Calculated properties

crystal & symmetry & theory & result & expt. \\
\hline
Ba$_2$Pt$_6$BP & R$\bar{3}$m, rhombohedral & r2SCAN meta-GGA & absorptive part ε$_2$ of the interband dielectric function averaged from 800 to 2500 nm 33 & - \\
alpha-SrAl$_2$O$_4$ & - & GW (G0W0@r²SCAN) & calculated E$_g$ (direct) 7.41 eV; quasi-particle pole strength at the valence band top 0.80; Z$_{CBM}$ 0.87; calculated band gap with SOC 7.33 eV; calculated SOC-corrected minimum direct gap 7.41 eV & optical gap 6.5 eV (onset of fundamental absorption in VUV spectra), band gap 6.5 eV \\
CaAuSn$_2$ & Cmcm, orthorhombic & r2SCAN meta-GGA & mean Ca Bader volume 15.0 Å^3; mean Au Bader volume 27.7 Å^3; mean Sn Bader volume 28.2 Å^3 & - \\
Sc$_2$Ir$_3$Ga & P$\bar{3}$m1, trigonal & r2SCAN meta-GGA & wavelength of the dip in R(λ) 410 nm; R at the reflectance dip 36 % & - \\
Rh5Ga6 & Immm & r2SCAN meta-GGA & D(E$_F$) 0.30 per eV per atom & - \\
C$_{30}$H$_{36}$Br$_2$N$_2$O$_4$ & P$\bar{1}$, triclinic & r²SCAN+rVV10 & carbon 2p occupation number per atom 2.8; centroid of the occupied C 2p PDOS (E$_{VBM}$ = 0) -4.36 eV; hydrogen 1s occupation number per atom 0.7; centroid of the occupied H 1s PDOS (E$_{VBM}$ = 0) -4.17 eV; oxygen 2p occupation number per atom 4.6; centroid of the occupied O 2p PDOS (E$_{VBM}$ = 0) -2.98 eV & - \\
ScMn$_2$Pd$_8$ & C2/m, monoclinic & r2SCAN meta-GGA & shortest Mn–Pd distance 2.66 Å; shortest Sc–Pd distance 2.73 Å & - \\
Ca$_2$ZnSb & Amm2, orthorhombic & r²SCAN+rVV10 & shortest Zn–Sb distance 2.83 Å; shortest Ca–Zn distance 3.14 Å & - \\
Sc3NiC4 & Immm & r2SCAN meta-GGA & 3d-projected local density of states at the Fermi level per eV per scandium atom 0.26; 3d-projected local density of states at the Fermi level per eV per nickel atom 0.37; 2p-projected local density of states at the Fermi level per eV per carbon atom 0.11 & - \\
YPd$_6$Cu$_6$ & Immm, orthorhombic & r2SCAN meta-GGA & colour parameter L* 79; CIELAB a* 2; color parameter b* 2; metric chroma C*$_{ab}$ 3 & - \\
Y8Pd2Cu & C2/m & r2SCAN meta-GGA & ħω_p 2.24 eV; rms electron group velocity at E$_F$ 2.30 ×10⁵ m/s; bulk resistivity × electron mean free path 23.9 ×10⁻¹⁶ Ω m²; lowest free-carrier plasma energy 1.94 eV; largest principal plasma frequency 2.55 eV; ρλ product along the best axis 18.7 ×10⁻¹⁶ Ω m² & - \\
PbCu$_2$SiS$_4$ & P3$_2$21, trigonal & r2SCAN meta-GGA & electric field gradient V$_{zz}$ at Si 0.54 ×10²¹ V/m²; electric field gradient asymmetry η at the silicon nucleus 0.92 & - \\
Cs$_2$SnTe$_3$ & P$\bar{1}$, triclinic & r²SCAN+rVV10 & cell volume per atom 46.6 Å^3/atom & - \\
Zr$_3$PdZn$_2$ & P4/mmm, tetragonal & r2SCAN meta-GGA & ħω_p 2.88 eV; rms electron group velocity at E$_F$ 3.06 ×10⁵ m/s; bulk resistivity × electron mean free path 20.8 ×10⁻¹⁶ Ω m²; lowest free-carrier plasma energy 2.47 eV; largest principal plasma frequency 3.06 eV; ρλ product along the best axis 19.5 ×10⁻¹⁶ Ω m² & - \\
C12H16F4O4 & P-1 & r²SCAN+rVV10 & cell volume per atom 8.3 Å^3/atom & volume 9.14 Å³/atom (291 K, diffraction) \\
SD-Li$_2$PO$_2$N & - & r2SCAN meta-GGA & compression modulus 95 GPa & - \\
Ca3Pb & Pm-3m & r2SCAN meta-GGA & smallest calcium–calcium separation d$_{min}$ 3.56 Å; shortest Ca–Pb distance 3.56 Å & - \\
Mg$_4$Zn$_5$ & I4/mmm, tetragonal & r2SCAN meta-GGA & colour parameter L* 94; CIELAB a* -1; color parameter b* 0.00; metric chroma C*$_{ab}$ 1 & - \\
Ti$_4$AuC$_2$Bi & P$\bar{6}$m2, hexagonal & r2SCAN meta-GGA & colour parameter L* 76; CIELAB a* 3; color parameter b* 6; metric chroma C*$_{ab}$ 7 & - \\
Y$_3$MgO & Pm$\bar{3}$m, cubic & r2SCAN meta-GGA & interband ε$_2$ at 3 eV 9.1; interband ε$_2$ at 5 eV 3.1 & - \\
La$_2$Mn$_2$Si$_2$N & C2/m, monoclinic & r2SCAN meta-GGA & modulus of the nitrogen nuclear quadrupole coupling e²Qq/h 0.190 MHz; frequency of the uppermost N NQR line 0.180 MHz & - \\
Sc$_5$Al$_2$Bi$_2$ & Cmce, orthorhombic & r2SCAN meta-GGA & electric field gradient V$_{zz}$ at Al 1.05 ×10²¹ V/m²; electric field gradient asymmetry η at the aluminum nucleus 0.44; modulus of the aluminum nuclear quadrupole coupling e²Qq/h 3.73 MHz; frequency of the uppermost Al NQR line 1.08 MHz; electric field gradient V$_{zz}$ at Bi 4.98 ×10²¹ V/m²; electric field gradient asymmetry η at the bismuth nucleus 0.00 & - \\
Rb$_3$Ga(IO$_3$)$_6$ & P$\bar{1}$, triclinic & r2SCAN meta-GGA & cell volume per atom 17.0 Å^3/atom & - \\
YbCuAl$_2$ & R$\bar{3}$m, rhombohedral & r2SCAN meta-GGA & interband ε$_2$ at 0.5 eV 90; interband ε$_2$ at 0.75 eV 72; interband ε$_2$ at 1 eV 43; interband ε$_2$ at 1.25 eV 33; interband ε$_2$ at 1.5 eV 28; interband ε$_2$ at 2 eV 16 & - \\
Nb$_4$SnC$_2$Se & P$\bar{6}$m2, hexagonal & r2SCAN meta-GGA & shortest Nb–C distance 2.21 Å; shortest Nb–Se distance 2.72 Å; shortest Nb–Sn distance 3.00 Å & - \\
KCePuS$_4$ & Imma, orthorhombic & r²SCAN+rVV10 & local magnetic moment on Ce 0.64 μ_B; local magnetic moment on Pu 4.33 μ_B & - \\
V$_2$Mo$_3$ & R$\bar{3}$m, rhombohedral & r2SCAN meta-GGA & wavelength of the dip in R(λ) 400 nm; R at the reflectance dip 54 % & - \\
Y$_8$SiTe$_4$Se$_3$ & R$\bar{3}$m, rhombohedral & r²SCAN+rVV10 & optical reflectivity R at 450 nm 26 %; optical reflectivity R at 550 nm 28 %; optical reflectivity R at 633 nm 30 %; optical reflectivity R at 650 nm 32 % & - \\
C$_2$H$_6$ClCuN$_7$ & P2$_1$/c, monoclinic & r²SCAN+rVV10 shifted to the HSE06 gap & refractive index at 589 nm for light polarized at 7° to a 1.70; refractive index n$_b$ at 589 nm 1.74; n (λ = 589 nm, E nearly ⊥ ab) 2.28 & - \\
ScMn2 & Fd-3m & r2SCAN meta-GGA & cell volume per atom 17.3 Å^3/atom & - \\
La$_2$PdTe & Cmcm, orthorhombic & r²SCAN+rVV10 & unscreened free-carrier plasma energy ħω_p 2.39 eV; unscreened plasma energy (minimum over polarisation directions) 1.55 eV; energy of the lowest-lying plasmon 11.72 eV; solar absorptivity of the opaque material 54 %; VLT (10 nm film) 45 %; width of the hyperbolic region 0.00 eV & - \\
SrPd4AlSn2 & R-3m & r2SCAN meta-GGA & (ρλ)_max (worst transport axis) 22.7 ×10⁻¹⁶ Ω m² & - \\